First-principles data

Q: What does B3LYP give for chalcopyrite CdSiAs₂?
A: The theoretical E_g (direct) is 1.440 eV.
When CdSiAs2 (I-42d) is measured, the band gap is 1.55 eV (chalcopyrite, 298 K, direct).

Task: estimate the LDA result for orthorhombic O5 Ta2 [No. 65] (ε_[010] = -2%, uniaxial).
Answer: theoretical E_g (direct) 2.574 eV
As measured, unstrained O5 Ta2 (Amm2) has a band gap of 4.0 eV (powder, diffuse reflectance).

Task: estimate the HSE06 result for orthorhombic Cl2 Mg1 [No. 51].
Answer: theoretical E_g (direct) 5.671 eV
When Cl2 Mg1 (R-3m) is measured, the band gap is 9.2 eV.

Task: estimate the r2SCAN result for monoclinic B1 Cd1 Na1 O3 [No. 15] (lattice parameters set to NaMgBO₃ values).
Answer: theoretical E_g (direct) 3.753 eV

Task: estimate the PBE0 result for tetragonal I2 S1 [No. 136].
Answer: theoretical E_g (direct) 2.565 eV

Q: What does r2SCAN give for monoclinic Bi7 Cs3 Se12 [No. 8]?
A: The theoretical E_g (direct) is 0.850 eV.

Task: estimate the PBEsol result for Ge5Si9 [Imm2] (+3.38% shear strain between [100] and [001]) (remark: doubtful: the gap is so narrow that the bands may be crossed or inverted).
Answer: theoretical E_g (direct) 0.103 eV

Q: What does PBE give for Sc3InN4 [R-3m]?
A: The theoretical E_g (direct) is 1.655 eV.

Task: estimate the r2SCAN result for ZnN2H4Se [P21].
Answer: theoretical E_g (direct) 2.990 eV

Task: estimate the PBE0@PBE result for tetragonal Br3 H1 K4 [No. 123].
Answer: theoretical E_g (direct) 5.470 eV

Q: What does LDA give for TiGe [F-43m]?
A: The theoretical E_g (direct) is 0.208 eV.

Q: What does HSE03 give for monoclinic Ge1 O6 Si2 [No. 5] (ε_[100] = +0.8%, uniaxial)?
A: The theoretical E_g (direct) is 6.546 eV.

Q: What does HSE06@PBE give for tetragonal Ba1 Ca1 O8 W2 [No. 82] (lattice parameters set to BaSrW₂O₈ values)?
A: The theoretical E_g (direct) is 6.035 eV.

Task: estimate the PBE0@PBE result for PtS [P42/mmc] (+1.5% biaxial strain in the (001) plane).
Answer: theoretical E_g (direct) 2.445 eV
Measurements on unstrained PtS (P42/mmc) find an optical gap of 0.8 eV (298 K).

Task: estimate the HSE06@PBE result for tetragonal C1 O2 [No. 136].
Answer: theoretical E_g (direct) 2.509 eV

Task: estimate the GW (G0W0@PBEsol) result for tetragonal O4 Si1 Ti1 [No. 113].
Answer: theoretical E_g (direct) 3.421 eV

Q: What does B3LYP give for 3C-AlN?
A: The theoretical E_g (direct) is 5.970 eV.
Measurements on AlN (F-43m) find a smallest direct gap of 5.93 eV (film, spectroscopic ellipsometry).

Q: What does LDA give for willemite-II Si₃N₄ (+2% uniaxial deformation along [001], cell otherwise fixed)?
A: The theoretical E_g (direct) is 3.997 eV.
Experiment gives unstrained Si3N4 (Fd-3m) a band gap of 4.85 eV (powder, soft X-ray emission and absorption).

Q: What does PBEsol give for orthorhombic Mg1 O3 Zn2 [No. 44]?
A: The theoretical E_g (direct) is 1.429 eV.
Experiment gives Mg1 O3 Zn2 (alloy, P63mc) a band gap of 3.99 eV (film, optical transmission).

Task: estimate the HSE06@PBE result for MoO3-II [P21/m] (+1.6% uniaxial strain along [010], other dimensions held).
Answer: theoretical E_g (direct) 4.261 eV
In experiments on MoO3 (orthorhombic alpha-MoO3, Pnma), the smallest direct gap is 3.2 eV (nanostructure, diffuse reflectance spectroscopy).

Task: estimate the HSE06@PBE result for tetragonal ordered W₀.₇₅Mo₀.₂₅O₃ [No. 107] (ε_[110] = +2%, uniaxial).
Answer: theoretical E_g (direct) 1.992 eV

Q: What does PBE0 give for cubic Br3 Rb1 Sn1 [No. 221] (-1% biaxial strain parallel to (111))?
A: The theoretical E_g (direct) is 2.087 eV.

Q: What does LDA give for monoclinic Al1 O3 Sc1 [No. 12] (lattice parameters set to GaAlO₃ values)?
A: The theoretical E_g (direct) is 4.125 eV.

Q: What does r2SCAN give for orthorhombic ordered Sr₀.₇₅Ca₀.₂₅Se [No. 65] (-0.8% biaxial strain parallel to (001))?
A: The theoretical E_g (direct) is 2.578 eV.

Q: What does GW (G0W0@PBE) give for monoclinic ordered Hf₀.₂₅Ti₀.₇₅O₂ [No. 10] (-1.5% biaxial strain parallel to (100))?
A: The theoretical E_g (direct) is 3.730 eV.

Q: What does HSE06 give for MgCdF4 [Cmmm] (+3% biaxial strain in the (010) plane)?
A: The theoretical E_g (direct) is 6.428 eV.

Q: What does HSE06@PBE give for monoclinic Ge3 N8 Si2 Sn1 [No. 6] (+3.6% biaxial strain parallel to (001))?
A: The theoretical E_g (direct) is 3.441 eV.

Task: estimate the HSE06@PBE result for trigonal ordered GaTe₀.₂₅Se₀.₇₅ [No. 156] (+2.25% uniaxial deformation along [112̄0], cell otherwise fixed) (remark: doubtful: the step to a band edge, which was taken from another method's bands, may not hold here).
Answer: theoretical E_g (direct) 0.485 eV

Task: estimate the HSE06@PBE result for monoclinic Au1 Ga1 S3 [No. 15].
Answer: theoretical E_g (direct) 1.243 eV

Q: What does LDA give for monoclinic Ge1 N2 O1 Si1 [No. 4] (+1.2% biaxial strain parallel to (001))?
A: The theoretical E_g (direct) is 3.776 eV.

Task: estimate the RPBE+D3 result for hexagonal Cd1 S1 [No. 186] (lattice parameters set to CdSe values).
Answer: theoretical E_g (direct) 1.014 eV
Measurements on unstrained Cd1 S1 (P63mc) find a band gap of 2.42 eV (bulk).

Q: What does HSE03 give for trigonal ordered Ga₀.₅Al₀.₅N [No. 156]?
A: The theoretical E_g (direct) is 3.868 eV.